Benchmark for Cs3GaAs2 (P21/c)

### Volume
| source | value | notes |
|---|---|---|
| r2SCAN+rVV10 | 39.32 Å³/atom | calculated |
| expt. | 40.30 Å³/atom | diffraction |